At the WC level, CdHfN₂ (space group R3̄m, rhombohedral) (-0.8% biaxial strain in the (0001) plane) shows a V/N of 12 Å³ per atom.

According to PBEsol, Ag2LiAsTeSe3 (space group P1) has a compression modulus of 25 GPa.

According to HSE06, MgGeP2 (space group I-42d) (-2% biaxial strain in the (100) plane) has a calculated energy band gap of 2.0 eV. Experimentally, unstrained MgGeP2 (sphalerite, F-43m) has a band gap of 2.0 eV.

According to r²SCAN, Nb4B2SnSb (space group P-6m2) has an intrinsic resistivity at 300 K of 24 μΩ·cm.

At the HSE06 level, HgCdSTe (space group R3m, rhombohedral) shows a calculated energy band gap of 0.0 eV.

At the PET-OMAD-S (machine-learned potential) level, AlBNAs (space group R3m, rhombohedral) (-2% biaxial strain in the (11-20) plane) shows a strain energy of 10.29 meV atom⁻¹ and an average of the two in-plane principal stresses (tension taken as positive) of -7.001 GPa.

At the r²SCAN level, Mg3HgSe4 (space group P-43m) shows a hole effective mass (harmonic mean over directions) of 0.427 m_e, a VRH shear modulus G of 16.66 GPa, an isotropic Young's modulus in the Voigt–Reuss–Hill (VRH) scheme of 45.00 GPa, an elastic modulus C11 of 62.65 GPa and an elastic modulus C12 of 43.82 GPa.

According to r²SCAN, Hf3RuGa2 (space group P4/mmm) has a ΔHf of -0.5 eV per atom.

At the PET-OMAD-S (machine-learned potential) level, Cd₅STe₃Se (space group P1, triclinic) shows a ΔHf of -0.5 eV per atom.

At the r2SCAN+D4 level, CuC₄N₂H₄Cl₂ (space group C2/m, monoclinic) (at 1.5 GPa) shows a V/N of 11 Å³ per atom. In the lab, CuC4N2H4Cl2 (C2/m) at ambient pressure shows a volume of 11.66 Å³/atom (293 K, diffraction).

At the r²SCAN level, MoAl₂ (space group P4/mmm, tetragonal) shows an ab-plane ρ × λ of 15.00 10⁻¹⁶ Ω m² and an out-of-plane (c-axis) ρλ product of 16.97 10⁻¹⁶ Ω m².

At the r²SCAN level, ordered Mg₀.₂Zn₀.₈Se (space group I4̄m2, tetragonal) (-4.5% biaxial strain in the (001) plane, other dimensions held) shows an εs of 8.